Computed values

When Fe6 Ge2 N1 in P4/mmm, tetragonal is calculated with DFT-r2SCAN, the real part of the dielectric function at 633 nm is -1.7 and the Im(ε) at 633 nm is 24. When Ce₃GaBr₃ (cerium gallium bromide) in Pm-3m, cubic is calculated with r²SCAN+rVV10 (remark: One compound that might be among its lowest competing phases, Ce10Ga5Br4 (from the Materials Project, space group I4/mcm, with 38 atoms in its primitive cell), went uncalculated, so the energy above the hull may be too low), the energy above the convex hull is 0.0 meV atom⁻¹. We ran r²SCAN+rVV10 on CsRb₂Pa₃S₈ (cesium rubidium protactinium sulfide) in Cm, monoclinic and found that its minimum Pa–S interatomic distance is 2.65 Å, its minimum Rb–S interatomic distance is 3.15 Å and its minimum Cs–S interatomic distance is 3.26 Å. When the 119Sn Mössbauer parameters of BaPbSnCl₆ (barium lead tin chloride) in P4₂nm, tetragonal is calculated with r²SCAN+rVV10, the Sn Mössbauer isomer shift with respect to CaSnO₃ or SnO₂ is 4.37 mm/s, the Sn quadrupole splitting is 0.20 mm/s, the electric field gradient Vzz at Sn is -2.10 ×10²¹ V/m² and the EFG asymmetry parameter η at the Sn site is 0.94.